## rhombohedral TiRuCN (R3m)
r²SCAN results
average volume per atom: 10.1 Å3/atom

## Hg3ZnS2Te2 (P3m1), +1.2% biaxial strain in the (0001) plane
Stillinger-Weber (force field) results
average volume per atom: 28.1 Å3/atom

## hexagonal tungsten molybdenum selenide (WMo2Se6) (P-6m2)
r2SCAN+rVV10 results
average volume per atom: 21.3 Å3/atom

## orthorhombic LiLa2O3H (Immm)
WC results
average volume per atom: 12.2 Å3/atom

## orpiment (As2S3)
rev-vdW-DF2 results
average volume per atom: 23.0 Å3/atom
observed: volume = 23.14 Å³/atom (diffraction)

## IrSn4 (Ccce), -1% uniaxial strain along [001]
PET-OMat-S (machine-learned potential) results
average volume per atom: 23.6 Å3/atom
observed: unstrained IrSn4 (I41/acd): volume = 22.66 Å³/atom (diffraction)

## triclinic C4H5N3O2 (P1), +3% uniaxial strain along [100]
r2SCAN+rVV10 results
average volume per atom: 9.1 Å3/atom
observed: unstrained C4H5N3O2 (P1): volume = 9.69 Å³/atom (105 K, diffraction)

## trigonal lead magnesium tin sulfide (Pb2Mg3SnS6) (P3m1)
TM results
average volume per atom: 21.3 Å3/atom